Ga$_2$S$_2$Te (I4$_1$md, No. 109), Cu atom occupying a Ga lattice site (Cu$_{\mathrm{Ga}}$), 1 in 16
functional: DFT-LDA
remark: doubtful: the moment doesn't fit the electron count, so bands are partly filled on this k-mesh
calculated max. energy gap near E$_F$: 1.714 eV
calculated HOMO-LUMO energy gap ΔE$_{HL}$: 0.024 eV

Ba$_3$CaIr$_2$O$_9$ (P$\bar{3}$m1, No. 164), neutral N interstitial (N$_{\mathrm{i}}$), 30-atom cell
functional: HSE06 hybrid DFT
remark: doubtful: the run may have ended in a false, metastable or unconverged electronic or spin state
DOS within ~0.4 eV of E$_F$: 0.062 states/eV per atom

C$_2$Hf$_4$N$_3$Nb (Cm, No. 8), neutral Hf-site vacancy (V$_{\mathrm{Hf}}$) (site 4 of 4), 30-atom cell, from the pure elements
functional: DFT-LDA
remark: doubtful: it includes the strain energy of another functional's geometry
formation enthalpy: 4.9 eV

Ag2Cu4AsPS8 (Pm)
functional: r2SCAN meta-GGA
onset of the high-absorption region (α ≥ 10/μm): 2.113 eV
reflectivity at 589 nm: 28.73 %
refractive index at 589 nm: 3.238
optical extinction coefficient at a wavelength of 589 nm: 0.459
refractive index at 193 nm: 2.169
optical extinction coefficient at a wavelength of 193 nm: 1.385

BInZr$_3$ (Pm$\bar{3}$m, No. 221)
functional: r2SCAN meta-GGA
formation energy: -0.5 eV per atom

Rb$_2$TeO$_4$ (rubidium tellurate) (I4/mmm, No. 139), neutral H interstitial (H$_{\mathrm{i}}$), 35-atom cell, from the pure elements
functional: r2SCAN meta-GGA
formation enthalpy: 0.2 eV

Al$_4$CaIr$_2$Rh (10$\bar{1}$0) surface (R$\bar{3}$m, No. 166), 6.1 Å film
functional: r2SCAN+SOC
remark: doubtful: it includes the strain energy of another functional's geometry
E$_{surf}$: 1.6 J/m2

Ga5SiP2As3Sb (P1), close pair
functional: r2SCAN meta-GGA
d$_{min}$(Si–Si): 3.816 Å

In2Al2N3As (Pm), neutral Al vacancy (site 3 of 4), 32-atom cell, from the pure elements
functional: BLYP
remark: doubtful: it includes the strain energy of another functional's geometry
formation enthalpy: 5.5 eV

Au$_2$Ba$_3$In$_7$ (R$\bar{3}$m, No. 166)
functional: HSE06 hybrid DFT
calculated energy gap: 0.0 eV

Ag$_2$Cl$_6$Zr (R$\bar{3}$, No. 148)
functional: PET-MAD-S 1.6 (machine-learned potential)
formation energy: -1.5 eV per atom

AuNb$_2$Ta$_3$ (Cmmm, No. 65)
functional: HSE06 hybrid DFT
DOS within ~0.4 eV of E$_F$: 0.653 states/eV per atom
ΔH$_{mix}$ relative to Nb$_5$Au (Cmmm) and Ta$_5$Au (Cmmm): -26.20 meV/atom

TaNi9Sb2 (P4/mmm), Ti substituting for Ta, 1 in 4
functional: SOGGA
DOS within ~0.4 eV of E$_F$: 0.636 states/eV per atom

Hf$_3$La$_2$O$_9$ (I23, No. 197), vanadium atom occupying a Hf lattice site, 1 in 6
functional: HSE06 hybrid DFT
calculated HOMO-LUMO energy gap ΔE$_{HL}$: 2.845 eV
total magnetic moment per cell: 1 Bohr magnetons
max. atomic spin moment m$_s$: 0.965 Bohr magnetons

Zr3Se2 (I4/mmm), C substituting for Se, 6.25% C
functional: DFT (PBEsol)
DOS within ~0.4 eV of E$_F$: 0.624 states/eV per atom

Ti3Pt (Pm-3n)
functional: r2SCAN+D3(BJ)
DOS within ~0.4 eV of E$_F$: 1.142 states/eV per atom

IrRuPt8Ni2Si8 (Pm)
functional: BLYP
DOS within ~0.4 eV of E$_F$: 0.414 states/eV per atom

Au$_4$La$_3$Sr (P4/mmm, No. 123)
functional: r2SCAN meta-GGA
cell length a: 5.361 Å
c-axis lattice parameter: 7.510 Å

AsLaZr (P4/nmm, No. 129), neutral As-site vacancy (V$_{\mathrm{As}}$), 24-atom cell
functional: DFT (PBEsol)
DOS within ~0.4 eV of E$_F$: 1.030 states/eV per atom

AuPd$_3$ (100) surface (I4/mmm, No. 139), 3.9 Å film
functional: r2SCAN meta-GGA
E$_{surf}$: 1.6 J/m2

GaSrZn$_3$ (I4mm, No. 107)
functional: GAM
DOS within ~0.4 eV of E$_F$: 0.483 states/eV per atom

CN$_4$Sc$_5$ (100) surface (I4/m, No. 87), 10.7 Å film
functional: r2SCAN meta-GGA
electron work function: 3.8 eV

LiN$_2$U (001) surface (I4$_1$/amd, No. 141), 13.8 Å film
functional: PBEsol+SOC
remark: doubtful
electron work function: 1.9 eV

BaPd$_5$ (P6/mmm, No. 191)
functional: r2SCAN meta-GGA
cell length a: 5.541 Å
c-axis lattice parameter: 4.360 Å
expt.: a = 5.503, c = 4.351 Å (powder X-ray diffraction)

Co$_2$Fe$_2$Mn (P$\bar{1}$, No. 2)
functional: DFT (PBEsol)
total magnetic moment per atom: 2.1 μ_B/atom

HgRb$_6$S$_4$ (P6$_3$mc, No. 186), Tl atom occupying a Hg lattice site (Tl$_{\mathrm{Hg}}$), 1 in 4
functional: r2SCAN meta-GGA
total magnetic moment per cell: 1 Bohr magnetons
max. atomic spin moment m$_s$: 0.176 Bohr magnetons

AsAuSr (I4$_1$md, No. 109)
functional: DFT (PBEsol)
volume: 24 A^3/atom

Al$_2$Co$_3$Mo$_3$ (10$\bar{1}$0) surface (R32, No. 155), 8.0 Å film
functional: HSE06 hybrid DFT
DOS within ~0.2 eV of E$_F$: 0.608 states/eV per atom

AlNNbTi (11$\bar{2}$0) surface (P$\bar{6}$m2, No. 187), 6.0 Å film
functional: r2SCAN meta-GGA
electron work function: 3.4 eV

SrLaNiO4 (I4mm), Co substituting for Ni, 1 in 5
functional: HISS
total magnetic moment per cell: 4 Bohr magnetons
max. atomic spin moment m$_s$: 1.237 Bohr magnetons

Ca$_2$Pt$_2$Sn (100) surface (Immm, No. 71), 6.7 Å film
functional: DFT (PBEsol)
calculated energy gap: 0.0 eV

Al$_2$NbO$_9$Sr$_3$ (P$\bar{3}$m1, No. 164)
functional: HSE12s
K$_0$: 186 GPa